Simulation summary

| compound | space group | case | theory | remark | result | lab value |
|---|---|---|---|---|---|---|
| orthorhombic PtPdSi | Amm2 | biaxial ε_∥ = -0.8%, (001) plane | LDA | - | electronic DOS in a window of about ±0.2 eV centered on the Fermi energy 0.206 states/eV per atom | - |
| cubic HfGeSi4N8 | F-43m | - | revPBE | - | electron effective mass 0.31 mₑ | - |
| tetragonal Sr2ZrSnO6 | P4/mcc | - | RPBE | doubtful: it includes the strain energy of another functional's geometry | energy relative to the ordered I4/m structure 6.961 meV/atom | - |
| tetragonal Sr2TiSnO6 | I4/m | [100] axis strained uniaxially by +1.6% | PBEsol | - | calculated lowest direct bandgap 3.048 eV | - |
| CrZnSSe | Cm | - | LDA | not the ground state | net magnetization 0.00 μB/atom | - |
| orthorhombic ScPb2TaO6 | Pmm2 | ordered, space group Pmm2, 67% unlike pairs | PBEsol | - | mean atomic volume 13.6 A^3/atom | - |
| xenotime-type scandium orthophosphate | - | - | PET-OMat-S (machine-learned potential) | - | mean atomic volume 10.8 A^3/atom | volume 10.50 Å³/atom (diffraction) |
| orthorhombic GeHfO4 | Cmmm | - | r2SCAN | - | heat of formation -2.80 eV per atom | - |
| monoclinic CsCoTe2O8 | C2/m | - | PBE+U | - | a 9.603 Å; lattice parameter b 5.734 Å; c 9.173 Å; conventional unit-cell parameter β 90.30 degrees | - |
| cubic cesium manganese trifluoride | - | - | PBEsol | - | calculated band gap 2.99 eV | - |
| trigonal PbSnS2 | P3m1 | cell parameters taken from PbZnS2 | rev-vdW-DF2 | - | average nearest-neighbor distance ⟨d_NN⟩ 2.575 Å; average Sn-site bond length (4 nearest neighbors) 2.569 Å | - |
| InAlSb2 | P3m1 | - | PBE | - | calculated lowest direct bandgap 0.233 eV | - |
| tetragonal Li2InPTe | P4/mmm | - | PBEsol | - | electronic DOS in a window of about ±0.2 eV centered on the Fermi energy 0.253 states/eV per atom; G_Hill 20.09 GPa; VRH Young's modulus 51.90 GPa; elastic modulus C11 93.41 GPa; elastic modulus C12 64.88 GPa; elastic modulus C13 7.58 GPa | - |
| Ga4TeSe3 | P3m1 | - | PET-OMat-S+D3(BJ) (machine-learned potential) | - | mean atomic volume 25.8 A^3/atom | - |
| hexagonal yttrium scandate (YScO3) | P63/mmc | - | MACE-MPA-0 (machine-learned potential) | - | bulk modulus B_0 140 GPa | - |
| trigonal PtCu2 | P-3m1 | biaxial ε_∥ = +0.5%, (0001) plane | PBE | - | a 2.712 Å; c 6.368 Å; calculated density 13.19 g/cm3; average nearest-neighbor distance ⟨d_NN⟩ 2.585 Å; smallest first-neighbour distance of copper 2.531 Å; maximum distance from Cu to its first-shell neighbors 2.712 Å | - |